Calculated properties

Formula & Space group & Functional & Remark & Result & lab value \\
\hline
WO3 & P4/nmm & PET-OMAD-S (machine-learned potential) & without LO-TO splitting & highest phonon wavenumber at q = 0 (without LO–TO splitting) 1023 cm^-1 & - \\
CoPb2TeO6 & Fm-3m & PBEsol & not the ground state & volume 12.5 Å³/atom & volume = 12.82 Å³/atom (diffraction) \\